| crystal | symmetry | system | measured | functional | remark | result |
|---|---|---|---|---|---|---|
| WMoS2Se2 | Cm | sheet, 2 layers | WMoS2Se2 (alloy, P63/mmc): optical gap 1.74 eV (nanostructure, UV-Vis absorbance) | HSE06@PBE | - | calculated band gap 1.69 eV |
| K2TaBiO6 | Fm-3m, No. 225 | - | - | DFT (PBE) | doubtful: the cell and its end members may not have kept one structure | energy of mixing from KTaO3 and KBiO3 in the Pm-3m structure 7.625 meV/atom |
| CdGa4As4S | R3m | (11-20) surface, 4.0 Å film | - | DFT (PBEsol) | - | calculated smallest direct gap 1.947 eV |
| V2CoNiGe2 | P-4m2, No. 115 | - | - | DFT (PBE) | - | largest spin moment on one atom 0.446 μB |
| Ru2IrNi2Al5 | P4mm | - | - | DFT-LDA | doubtful: it includes the strain energy of another functional's geometry | formation energy -0.75 eV per atom |
| ScAlO3 (scandium aluminate) | R3, No. 146 | Sc-site Ti (site 2 of 2), 1 out of 8 | - | WC | - | net spin moment of the cell 1 μB; largest spin moment on one atom 0.723 μB |
| Mg3SSeTe | P3m1 | (11-20) surface, 4.3 Å film | - | PBE0@PBE | - | calculated band gap 4.49 eV |
| Pt2GeSi | P21/c, No. 14 | - | - | DFT (PBEsol) | - | calculated band gap 0.00 eV |
| WNbSe3Te | P3m1 | neutral W vacancy, 24-atom cell | - | rev-vdW-DF2 | - | mean outward shift of the defect site's first shell of neighbours 0.011 Å; largest shift of a host atom 0.299 Å |
| YNiPt4 | Cmmm, No. 65 | - | - | DFT-LDA | - | formation energy -0.66 eV per atom |
| Pb2TiSnO6 | Amm2, No. 38 | (010) facet, 4.0 Å thick film | - | DFT-LDA | - | electron affinity 4.20 eV |
| Mg2SnSiN4 | I-4, No. 82 | (100) facet, 9.5 Å thick film | - | DFT (PBE) | - | ionization potential 5.33 eV |
| Cu2GaAlO4 | P-3m1, No. 164 | (10-10) facet, 7.6 Å thick film | - | DFT (PBEsol) | - | electron affinity 4.06 eV |
| CuPt-ordered In2AsSb | R3m | (11-20) surface, 6.7 Å film | - | DFT (PBE) | - | surface energy 0.43 J/m² |
| InS | P63/mmc | sheet, 3 layers | bulk InS (orthorhombic, Pnnm): smallest direct gap 2.58 eV (single crystal, 10 K, optical absorption) | r2SCAN+D3(BJ) | - | calculated smallest direct gap 1.670 eV |
| Na2CaOF2 | P4/mmm | K substituting for Ca, under +1% of biaxial strain in the (001) plane (on the ordered crystal's own axes), 1 in 4 | - | DFT (PBEsol) | - | largest spin moment on one atom 0.293 μB |
| MoSeTe | P63mc | sheet, 3 layers | - | HSEsol | - | calculated smallest direct gap 0.683 eV |
| Pt5CdAs | P4/mmm, No. 123 | neutral Cd on the As site, relative to the pure elements, supercell of 28 atoms | - | DFT (PBE) | doubtful | formation energy 2.25 eV |
| body-centered cubic barium metal | - | - | - | WC | - | density of states within about 0.4 eV of the Fermi level 1.479 states/eV per atom |
| FeB-type titanium monosilicide | Pnma, No. 62 | - | formation enthalpy -39.2 kcal/mol (298 K) | DFT (PBEsol) | - | formation energy -0.86 eV per atom |
| ZnGeN2 | P21/c | (010) surface, 12.7 Å film | - | DFT (PBEsol) | - | ionization potential 5.87 eV |
| WSeTe | Imm2, No. 44 | - | - | DFT-LDA | - | calculated smallest direct gap 1.032 eV |
| GaAl2N3 | Pm, No. 6 | Ga-site Ti (site 1 of 2), 1 out of 4 | - | revPBE | doubtful: the moment doesn't fit the electron count, so bands are partly filled on this k-mesh | net spin moment of the cell 0.812 μB; largest spin moment on one atom 0.501 μB |
| In5GaPSb4As | Cm | - | - | WC | - | formation energy -0.10 eV per atom |